compound & space group & system & experiment & method & remark & computed band-gap energy [eV] \\
\hline
SrTiO2Se & Pmm2 & - & - & HSE03 & - & 2.07 \\
Ni3 Pd1 Si4 & Pm & +2.25% biaxial strain parallel to (100) & - & vdW-DF & - & 0.00 \\
SrTiNi2Sb2 & R3m & - & - & DFT-PBE & - & 0.00 \\
rock-salt NaF & Fm-3m & at 8 GPa & NaF (Fm-3m) at ambient pressure: band gap 11.5 eV & GW (G0W0 from PBE) & - & 11.71 \\
Au1 Cl6 Cs2 Na1 & I4/mmm & +2.4% biaxial strain parallel to (110) & - & DFT-PBE & - & 0.96 \\
Al3 Ga2 In1 N6 & P3m1 & -1.6% biaxial strain parallel to (11-20) & - & HSE06@PBE & - & 2.29 \\
Mg1 O2 Sn1 & P4mm & at 6 GPa & - & HSE06@PBE & - & 1.31 \\
zinc-blende CdSe & F-43m & - & band gap 1.7 eV (sphalerite, 300 K, direct) & hybrid DFT (HSE06) & - & 1.17 \\
orthorhombic strontium zirconate & Pnma & [010] axis strained uniaxially by -3% & - & rSCAN & - & 4.25 \\
V3S4 (trivanadium tetrasulfide) & P63/m & [11-20] axis strained uniaxially by +0.8% & - & DFT-PBE & - & 0.00 \\
Al1 Ga1 O3 & R-3c & at 2.5 GPa & Al1 Ga1 O3 (alloy, R-3c): band gap 6.45 eV (film, XPS energy-loss onset) & HSEsol & - & 4.80 \\
Cd1 Hg1 S1 Se1 & R3m & [0001] axis strained uniaxially by +0.8% & - & HSEsol & - & 0.65 \\
Re1 S1 Se1 & P-6m2 & - & Re1 S1 Se1 (alloy, P-1): optical gap 1.39 eV (exciton peak in optical absorption) & rev-vdW-DF2 & - & 0.00 \\
cubic lanthanum trihydride & - & [110] axis strained uniaxially by +1% & unstrained LaH3 (Fm-3m): optical gap 1.87 eV & DFT (r2SCAN) & doubtful: so small a gap may close between the k-points & 0.07 \\
Bi6 Se1 Te5 & P3m1 & [1-100] axis strained uniaxially by +1% & - & DFT (LDA) & doubtful: the gap is so narrow that the bands may be crossed or inverted & 0.09 \\
Ga7BN8 & Pm & - & - & HSE06@PBE & - & 3.56 \\
Co3 Fe1 & Cmmm & - & - & DFT-PBE & - & 0.00 \\
Bi1 O6 Sr2 Ta1 & Pmm2 & at 6 GPa & - & DFT (r2SCAN) & - & 1.79 \\
I2 Li4 Se2 Sr1 & P4/mmm & +1.5% [001]/[100] shear strain & - & GW (G0W0 from PBE) & - & 3.85 \\
ordered InP0.75As0.25 & Cm & +0.5% biaxial strain parallel to (010) & - & HSE06@PBE & - & 0.94 \\
TlI (thallium iodide) & - & free-standing 2D crystal, biaxially strained in plane by +3% & - & LDA (VWN) & - & 2.68 \\
tetragonal hafnium oxide & - & [001] axis strained uniaxially by +1.5% & unstrained HfO2 (phase not stated): band gap 5.65 eV (300 K) & HSE06@PBE & - & 6.51 \\
Ag2ZnSnS4 & I-42m & - & - & TASK & - & 1.15 \\
Pb2 S2 Se1 Sn1 & I4mm & under uniaxial strain of +1.5% in the [100] direction, other dimensions fixed & - & optB88-vdW & - & 0.00 \\